DFT results

Within PBEsol, Zr2Mo2CN3 (Imm2, no. 44) (+0.5% uniaxial strain along [010]) is found to have a volume of 11.2 Å³/atom.

W3CrO12 (tungsten chromium oxide) (I4mm, no. 107) was studied in SevenNet-l3i5 (machine-learned potential), where its volume equals 14.0 Å³/atom.

As measured, unstrained HgSe (F-43m) has a volume of 27.98 Å³/atom (diffraction). Within PBEsol, HgSe (P3221) (+1.6% uniaxial strain along [1-100]) is found to have a volume of 25.6 Å³/atom.

Within PBEsol, Ge7Si6C3 (R3m, no. 160) (at 3 GPa) is found to have a volume of 16.8 Å³/atom.

Ne (Im-3m, no. 229) (+2% biaxial strain in the (001) plane) was studied in r²SCAN+D3(BJ) (remark: doubtful: two programs disagree under rVV10), where its volume equals 17.6 Å³/atom.

In experiments on unstrained RhSn2 (I4/mcm), the volume is 19.37 Å³/atom (diffraction). the Rh-Sn compound RhSn2 (I4/mcm, no. 140) (+2% biaxial strain in the (110) plane) was studied in MACE-MPA-0 (machine-learned potential), where its volume equals 20.7 Å³/atom.

Within r²SCAN, BaCaSr2Zn2Bi4 (Cm) (-1.5% biaxial strain in the (001) plane) is found to have a volume of 33.6 Å³/atom.

Within PBEsol, K2Ti4O9 (potassium titanium oxide) (C2/m, no. 12) (at 12 GPa) is found to have a volume of 11.6 Å³/atom.

the Ni-Au-Sn compound Ni3AuSn2 (P63/mmc, no. 194) was studied in PBEsol, where its volume equals 16.2 Å³/atom.

Within PET-OMat-S (machine-learned potential), Ti4CoCu (P4/mmm) (+0.5% biaxial strain in the (110) plane) is found to have a volume of 15.0 Å³/atom.

LaCu5 (F-43m) was studied in r²SCAN, where its volume equals 15.2 Å³/atom.

Within r²SCAN, Cd2MgS3 (cadmium magnesium sulfide) (Cc, no. 9) is found to have a volume of 24.4 Å³/atom.

In3Al3As4Sb2 (Cm) was studied in PBEsol, where its volume equals 27.4 Å³/atom.

Within r²SCAN, CuWS4 (copper tungsten sulfide) (P2/c, no. 13) (at 2 GPa) is found to have a volume of 17.9 Å³/atom.

As measured, Li2O (Fm-3m) has a volume of 8.23 Å³/atom (diffraction). Within r²SCAN, anticotunnite Li2O is found to have a volume of 7.6 Å³/atom.

KNa5As2 (Immm) was studied in r²SCAN0, where its volume equals 30.6 Å³/atom.

Experiment gives UNTe (P4/nmm) a volume of 19.16 Å³/atom (diffraction). UNTe (P4/nmm) was studied in rVV10, where its volume equals 21.7 Å³/atom.

RuCoSi4 (R-3m) (at 5 GPa) was studied in r²SCAN, where its volume equals 13.3 Å³/atom.

Within r²SCAN, La3O4At (P4/mmm) is found to have a volume of 21.4 Å³/atom.

CoWP2 (cobalt tungsten phosphide) (P63/mmc, no. 194) was studied in HSE06, where its volume equals 12.9 Å³/atom.

Within r²SCAN+SOC, the Ti-Ta-Al compound TiTa2Al2 (P4/mbm, no. 127) is found to have a volume of 16.7 Å³/atom.

Within r²SCAN, CdBeSeTe (R3m) is found to have a volume of 25.7 Å³/atom.

the Co-Pd compound CoPd3 (Cmmm, no. 65) was studied in PBEsol, where its volume equals 13.7 Å³/atom.

the Pu-In compound PuIn3 (P4/mmm, no. 123) was studied in SevenNet-0 (machine-learned potential) (remark: not the ground state), where its volume equals 25.5 Å³/atom.